| compound | symmetry | system | measured | theory | remark | result |
|---|---|---|---|---|---|---|
| NaGaTe2 | P-4m2 | - | - | hybrid DFT (HSE06) | - | calculated bandgap 1.12 eV |
| Sr2RuN2 | I4/mmm, no. 139 | - | - | PET-MAD-S 1.6 (machine-learned potential) | - | min. optical phonon freq. at Γ (imag. as negative) 105.7 cm-1 |
| fcc platinum | - | uniaxial strain ∥ [111]: +2% | unstrained Pt (Fm-3m): volume = 15.09 Å³/atom (diffraction) | MEAM (force field) | - | atomic volume 15.1 Å^3/atom |
| Fr2RhF5 | P4/mmm | - | - | DFT-PBEsol | - | electronic DOS in a window of about ±0.2 eV centered on the Fermi energy 0.824 states/eV per atom; DOS spin polarization near EF -16.21 %; G_Hill 12.81 GPa; Hill-averaged Young's modulus 32.76 GPa; C11 34.30 GPa; C12 10.02 GPa |
| LaAg2InO4 | P-3m1, no. 164 | - | - | SevenNet-0 (machine-learned potential) | - | min. optical phonon freq. at Γ (imag. as negative) 20.46 cm-1 |
| Mn3FeNi2 | P4/mmm | +1.5% biaxial strain in the (110) plane | - | MEAM (force field) | - | min. optical phonon freq. at Γ (imag. as negative) 124.1 cm-1 |
| ThSe2Cl2 | C2/m | +3% biaxial strain in the (001) plane | - | r²SCAN+D3(BJ) | - | first-shell Cl bond distance (max.) 2.853 Å; out-of-plane strain ε⊥ for the (001) orientation -2.292 % |
| ZrV2GaN | Cmcm | - | - | DFT (LDA) | doubtful: it includes the strain energy of another functional's geometry | ΔHf -0.91 eV/atom |
| full-Heusler MnFe2Si | - | shear strain of +2.4% between the [110] and [001] directions | - | DFT-PBEsol | without LO-TO splitting | highest optical phonon frequency at Γ 370 cm-1 |
| CdN6 | C2 | -1.2% uniaxial strain along [100] | - | DFT-PBEsol | - | atomic volume 14.5 Å^3/atom |
| VTa2NbC4 | P4/mmm, no. 123 | at the lattice parameters of TiTa2NbC4 | - | DFT (r2SCAN) | - | electronic DOS in a window of about ±0.2 eV centered on the Fermi energy 0.443 states/eV per atom |
| Sr2Bi2O7 | Imma, no. 74 | uniaxial strain ∥ [001]: -1.6% | - | hybrid DFT (HSE06) | - | calculated Eg (direct) 1.989 eV; energy relative to the unstrained structure 2.078 meV atom⁻¹; axial stress under uniaxial loading (tensile positive) -2.779 GPa |
| PtCd2In | P4/mmm | - | - | MACE-MPA-0 (machine-learned potential) | - | bulk modulus B 87 GPa |
| Li3Au3HF5 | Cm | - | - | DFT (r2SCAN) | doubtful: the cell and its end members may not have kept one structure | energy of mixing ΔE_mix (reference states: LiAuH2 and LiAuF2, both in space group R-3m) -54.05 meV atom⁻¹ |
| Ru2CuAl3 | P3m1 | - | - | r²SCAN+D3(BJ)-ATM+SOC | - | electronic DOS in a window of about ±0.2 eV centered on the Fermi energy 0.536 states/eV per atom |
| Cu3AgCl4 | I-42m | -0.8% biaxial strain in the (001) plane | - | DFT (LDA) | - | energy relative to the unstrained structure 0.188 meV atom⁻¹; mean in-plane stress σ∥ (positive = tensile) -0.191 GPa |
| SrCaAg2P2 | P-3m1, no. 164 | - | - | DFT-PBEsol | without LO-TO splitting | highest optical phonon frequency at Γ 265 cm-1 |
| Hf2AuCu | P4/mmm | - | - | hybrid DFT (HSE06) | doubtful: it includes the strain energy of another functional's geometry | ΔHf -0.22 eV/atom |
| AuPS2 | Pm, no. 6 | - | - | rev-vdW-DF2 | - | bulk modulus B 28 GPa |
| RbCsNa2SeS | Imm2, no. 44 | - | - | MACE-MPA-0 (machine-learned potential) | - | atomic volume 31.6 Å^3/atom |
| CaAl2O4 | P21/m | -1.2% uniaxial strain along [100] | unstrained CaAl2O4 (P21/c): refractive index = 1.643 (at 589 nm) | HSE06+BSE | - | index of refraction n at a wavelength of 589 nm accounting for electron-hole attraction 1.835 |
| In2TeS | Pmn21, no. 31 | - | - | DFT (LDA) | - | bulk modulus B 32 GPa |
| Ta2Ni3Ir | R-3m, no. 166 | at the lattice parameters of Ta2CoNi3 | - | r²SCAN-L | - | electronic DOS in a window of about ±0.2 eV centered on the Fermi energy 1.079 states/eV per atom |
| Ga7P3Bi2Sb2 | R3m, no. 160 | - | - | DFT (r2SCAN) | - | min. optical phonon freq. at Γ (imag. as negative) 25.60 cm-1 |
| Zr2PbAsTe2 | P-4m2 | - | - | HSE06+D3(BJ) | - | calculated bandgap 0.00 eV |
| MgGaAlSe3Te | P1 | - | - | DFT (LDA) | doubtful: it includes the strain energy of another functional's geometry | ΔHf -0.75 eV/atom |
| MgHg3S4 | P-4m2, no. 115 | - | - | DFT (r2SCAN) | - | min. optical phonon freq. at Γ (imag. as negative) 18.97 cm-1 |
| MgAcGeBr | R-3m, no. 166 | - | - | r²SCAN+D3(BJ) | - | ΔHf -1.32 eV/atom |
| K2AgAuH6 | I4/mmm, no. 139 | - | - | DFT-PBEsol | - | bulk modulus B 21 GPa |
| Cs2SrCdCl6 | Fm-3m, no. 225 | - | - | PET-OMAD-S (machine-learned potential) | without LO-TO splitting | highest optical phonon frequency at Γ 281 cm-1 |
| Zr4NiCo | I422 | - | - | EAM (force field) | - | atomic volume 18.0 Å^3/atom |
| La2Fe2Si2C | C2/m, no. 12 | - | - | PET-OMat-S (machine-learned potential) | - | highest phonon frequency at q = 0 for the cell used in the calculation 801.9 cm-1 |